First-principles data

perovskite GaHoO3 / DFT-r2SCAN / V/N 10.8 Å3/atom
tetragonal AlAg5Mg2 in P4/mmm, no. 123 / DFT (LDA) / V/N 16.2 Å3/atom
orthorhombic PdLa3Sb2 in Pnma, no. 62 / DFT-r2SCAN / V/N 30.1 Å3/atom
orthorhombic TcV8Zr3Ca4O32 in Fmm2, no. 42 / DFT-r2SCAN / V/N 12.6 Å3/atom
trigonal V4Ti2O9 in P-3c1, no. 165 / r2SCAN+rVV10 / V/N 10.1 Å3/atom
rhombohedral CaSiH in R-3m, no. 166 / DFT-r2SCAN / V/N 17.8 Å3/atom
orthorhombic Sc2SrTe4 in Pnma, no. 62 / r2SCAN+rVV10 / V/N 30.6 Å3/atom
Cd2AuGaTe2S2 in Cm / r2SCAN+rVV10 / V/N 28.9 Å3/atom
ZnBeTe2 in I-42d / DFT-r2SCAN / V/N 25.4 Å3/atom
Ga28Al3SbO48 in P1 / r2SCANh / V/N 10.5 Å3/atom
tetragonal Ni2LaSi2 in I4/mmm, no. 139 / DFT-PBEsol / V/N 15.9 Å3/atom
monoclinic BiSb3Se6 in P21/m, no. 11 / DFT-r2SCAN / V/N 29.6 Å3/atom
AgOCN in P21/m / r2SCAN+rVV10 / V/N 14.0 Å3/atom; vs lab value: volume = 14.89 Å³/atom (diffraction)
orthorhombic SnRhCuS4 in Imma, no. 74 / DFT-HSE06 / V/N 18.7 Å3/atom
orthorhombic Al4FeLa in Pmma, no. 51 / DFT-r2SCAN / V/N 18.5 Å3/atom
rhombohedral barium hypomanganate in R-3m, no. 166 / r2SCAN+U / V/N 15.6 Å3/atom; vs lab value: volume = 15.53 Å³/atom (295 K, diffraction)